Calculated properties

r²SCAN+SOC gives Mg3Cd3Pt4Au2 (I4/mmm) a volume of 16.8 Å³ per atom.

HSE06+D3(BJ) gives Ge2TeS2Se (Cm) a volume of 28.0 Å³ per atom.

DFT (LDA) predicts that Cd4ZnSTe4 (R3m) ((11-20) plane strained biaxially by -1%) has a volume of 30.0 Å³ per atom.

N12 gives Y6AsPSe4 (C2/m) a volume of 22.7 Å³ per atom.

As measured, Pt7Cu (Fm-3m) has a volume of 14.77 Å³/atom (diffraction). MACE-MPA-0 (machine-learned potential) predicts that Pt7Cu (Fm-3m) has a volume of 15.2 Å³ per atom.

PET-OMat-S (machine-learned potential) gives CoRhPt4Al6 (I4/mmm) a volume of 14.2 Å³ per atom.

DFT (LDA) gives MgCdZn2Se2S2 (C2) a volume of 22.7 Å³ per atom.

r²SCAN-L gives MgAlB4 (P6/mmm) (superlattice with a 1 + 1 repeat) a volume of 8.8 Å³ per atom.

As measured, AgAlSe2 (I-42d) has a volume of 23.83 Å³/atom (diffraction). DFT (PBEsol) predicts that silver aluminum selenide (P6_3/mmc) has a volume of 22.8 Å³ per atom.

DFT (LDA) gives MgCd4Te5 (R3m) (+2.25% [1-100] uniaxial strain) a volume of 33.7 Å³ per atom.

DFT (r2SCAN) predicts that NaSr2InBr6 (R3) has a volume of 36.7 Å³ per atom.

rev-vdW-DF2 gives CdN6 (C2) a volume of 14.1 Å³ per atom.

DFT (PBEsol) gives Cs3SbS3 (R3m) a volume of 36.0 Å³ per atom.

DFT (r2SCAN) predicts that Ba2Ca2O2SeTe (P3m1) has a volume of 29.3 Å³ per atom.

r²SCAN+rVV10 gives BaPdAs (P-6m2) a volume of 25.8 Å³ per atom.

DFT (PBEsol) gives A15 Mo3Sn (Pm-3n) (-1.6% biaxial strain in the (110) plane) a volume of 15.9 Å³ per atom.

Experiment gives Sr2TiO4 (I4/mmm) a volume of 13.58 Å³/atom (diffraction). r²SCAN+D3(BJ)-ATM predicts that Ruddlesden-Popper strontium orthotitanate has a volume of 13.5 Å³ per atom.

PET-OMAD-S (machine-learned potential) predicts that Sr2Al2Si2PN5 (P1) has a volume of 13.7 Å³ per atom.

DFT (PBEsol) predicts that Hf4CN3 (Cmmm) has a volume of 11.6 Å³ per atom.

Experimentally, Cs2PoI6 (Fm-3m) has a volume of 45.52 Å³/atom (diffraction). DFT (PBEsol) gives Cs2PoI6 (I4/m) a volume of 44.7 Å³ per atom.

AM05 gives ZnSc3Ru2 (P4/mmm) a volume of 16.7 Å³ per atom.

vdW-DF-cx gives HfPdAgZn (F-43m) a volume of 16.4 Å³ per atom.

PET-MAD-S 1.6 (machine-learned potential) predicts that MgHgZnSe3 (P3m1) (-1% biaxial strain in the (11-20) plane) has a volume of 25.9 Å³ per atom.

SevenNet-0 (machine-learned potential) predicts that Ge2BiSbSe5 (Cm) (+1% [100] uniaxial strain) has a volume of 28.4 Å³ per atom.